Simulation summary

crystal, space group, case, method, remark, net spin moment [μB/atom], observed
CoBa₂HgO₄, "P4/mmm, no. 123", +0.75% uniaxial strain along [100], PBEsol, -, 0.23, -
BiMnNa, "P4/nmm, no. 129", -1.5% biaxial strain in the (110) plane, vdW-DF-cx, -, 0.00, -
L21 TiRh₂Mn, -, -, PBEsol, -, 1.19, -
RuSrO₃, "I4/mcm, no. 140", +1% uniaxial strain along [001], PBE, -, 0.37, "RuSrO3 (Pnma): net moment 0.324 μB/atom (roughly, extrapolated to 0 K, by SQUID magnetometry, on a single crystal)"
bunsenite (NiO), -, +1.2% biaxial strain in the (001) plane, LDA (VWN), not the ground state; doubtful, 0.00, -
FeAgO₂, "Cmcm, no. 63", -, r2SCAN, -, 0.00, -
AgCo, "P6̄m2, no. 187", -, LAK, -, 0.86, -
NiPtCoAl, "Pmmm, no. 47", -, PBE, -, 0.43, -
Cr₂Ca₂SiO₇, "P4̄2₁m, no. 113", -, PBE+U, -, 0.50, -
CrTiN₂, "P4/mmm, no. 123", "+2.4% biaxial strain in the (110) plane, other dimensions held", LDA, -, 0.59, -
cubic RuCaO₃, "Pm3̄m, no. 221", on the lattice of SrRuO3, optB88-vdW, -, 0.38, -
L10 PdFe, -, spins alternating (110) planes, PBEsol, -, 0.00, "PdFe (disordered fcc, Fm-3m): saturation moment per atom 1.5 μB (298 K, atomically disordered)"
TaFeS₄, "P6̄m2, no. 187", -3% biaxial strain in the (0001) plane, PBE+D3(BJ), -, 0.24, -
AlCoRu, "I4mm, no. 107", -, PBEsol, -, 0.70, -
ZrTi₂SrO₆, "P4/mmm, no. 123", at 16 GPa, r2SCAN, -, 0.00, -
NiPtMnFe, "Pmmm, no. 47", -, PBE, -, 0.00, -